First-principles data

[HSE06] Hf3N2O3 in Cmcm, lattice fixed to that of Ti3N2O3: calculated lowest direct bandgap = 4.654 eV
[r2SCAN] NaCu2 in Fd-3m: atomic volume = 15 A^3/atom
[M06-SX] Zn4Bi2IBr in I-4: calculated lowest direct bandgap = 0.872 eV
[PET-OMat-S (machine-learned potential)] WRuCu2 in I-4m2: heat of formation = 0.2 eV per atom
[r2SCAN] orthorhombic CaCl2 in Pnnm: heat of formation = -2.7 eV per atom [measured: formation enthalpy = -795 kJ/mol (hydrophilite, 298 K)]
[HSE06] Sr2IrCuN2 in Pmmm: heat of formation = -0.5 eV per atom
[mTASK] YNbO4 in P2/c: calculated bandgap = 4.6 eV [measured: YNbO4 (monoclinic fergusonite, C2/c): band gap = 4.55 eV (powder, UV-vis diffuse reflectance)]
[SevenNet-l3i5+D3(BJ) (machine-learned potential)] SrCaBi2O6 in R3: second-order elastic constant C44 = 43.91 GPa, highest phonon frequency at q = 0 for the cell used in the calculation = 577.6 cm-1, Poisson's ratio (Voigt–Reuss–Hill average) = 0.299, polycrystalline longitudinal sound velocity = 4.486 km/s, polycrystalline transverse sound velocity = 2.402 km/s, elastic Debye temperature θD = 321.0 K
[r²SCAN+SOC] In3BP3Sb in Amm2: heat of formation = -0.1 eV per atom
[LDA] PbZrO3 in R-3 (remark: doubtful: it includes the strain energy of another functional's geometry): heat of formation = -2.8 eV per atom
[PBEsol] La2Ag4ZnIn3 in Amm2, +4.5% shear strain between [100] and [010]: lowest q = 0 optical phonon frequency ν_opt (minus sign if imaginary) = 15.57 cm-1
[MACE-MPA-0 (machine-learned potential)] CaSc2ZrO6 in R-3: Hill-averaged shear modulus GH = 66.29 GPa, Young's modulus E in the Hill approximation = 169.3 GPa, second-order elastic constant C11 = 245.1 GPa, second-order elastic constant C12 = 97.46 GPa, second-order elastic constant C13 = 60.15 GPa, second-order elastic constant C33 = 219.5 GPa